Simulation summary

Formula & Space group & Case & experiment & Functional & Remark & Result \\
\hline
SrBi$_2$O$_4$ & C2/m & (100) biaxial strain, ε = -3% & - & r2SCAN+D3(BJ) & - & calculated band gap 3.12 eV \\
MnRhCoGe & F$\bar{4}$3m & uniaxial [111] strain of +1% & - & AM05 & - & density of states within about 0.2 eV of the Fermi energy 0.307 states/eV per atom; mean Fermi velocity ⟨v$_F$⟩ 5.406 10⁵ m/s; spin polarization around the Fermi energy 73.07 %; maximum spin magnetic moment on a single atom 3.255 μB \\
ordered In$_{0.875}$Ga$_{0.125}$P$_{0.25}$As$_{0.75}$ & Pmm2 & (001) biaxial strain, ε = -1% & - & HSE06 & - & calculated band gap 0.71 eV \\
Co$_3$Pd$_2$ & P4/mmm & - & - & r2SCAN & - & elastic constant C$_{13}$ 151.1 GPa; elastic constant C$_{33}$ 271.0 GPa; elastic constant C$_{44}$ 113.1 GPa; maximum spin magnetic moment on a single atom 2.139 μB; Poisson's ratio (Voigt–Reuss–Hill average) 0.371; polycrystalline longitudinal elastic wave velocity v$_l$ 5.135 km s⁻¹ \\
TiW2Mo4Al & R3m & R3m order with 75% unlike pairs & - & PET-OMat-S (machine-learned potential) & - & bulk modulus B$_0$ 217 GPa \\
Pt3AgIn2 & P4/mmm & - & - & LDA & - & density of states within about 0.2 eV of the Fermi energy 0.390 states/eV per atom \\
PdCo$_2$RhO$_6$ & R3 & R3 ordering, 50% unlike pairs & - & SOGGA11 & doubtful: it includes the strain energy of another functional's geometry & formation enthalpy -0.40 eV atom⁻¹ \\
ordered Zr$_{0.5}$Ti$_{0.5}$SeTe & P3m1 & - & - & optB88-vdW & - & density of states within about 0.2 eV of the Fermi energy 0.310 states/eV per atom \\
HfMnCoPt & Pmmm & +1% biaxial strain in the (001) plane & - & optB86b-vdW & - & calculated band gap 0.00 eV \\
MnGeO$_2$ & Cmc2$_1$ & (010) biaxial strain, ε = -2% & - & HSE06 & - & magnetization M 0.00 μ_B/atom \\
Co$_2$Cu$_2$Ni$_3$ & R3m & - & - & EAM (force field) & without LO-TO splitting & highest Γ-point phonon frequency 310 cm⁻¹ \\
ordered ZnSe$_{0.5}$Te$_{0.5}$ & R3m & - & - & PBEsol & - & volume per atom 25.1 Å³/atom \\
Ti2Se & P63/mmc & - & Ti2Se (Pnnm): volume 16.46 Å³/atom (diffraction) & mBEEF & - & volume per atom 17.3 Å³/atom \\
chalcopyrite ZnSnAs2 & I-42d & - & volume 25.04 Å³/atom (diffraction) & LDA & - & volume per atom 24.5 Å³/atom \\
ordered Sn$_{0.5}$Si$_{0.5}$As & I$\bar{4}$2d & - & - & rMS-RPBEl & - & density of states within about 0.2 eV of the Fermi energy 0.082 states/eV per atom \\
MgCdTe2 & Cm & Cm order with 54% unlike pairs & - & r2SCAN & - & relative energy E$_{rel}$ (reference: Pmc21 ordering) -0.073 meV/atom \\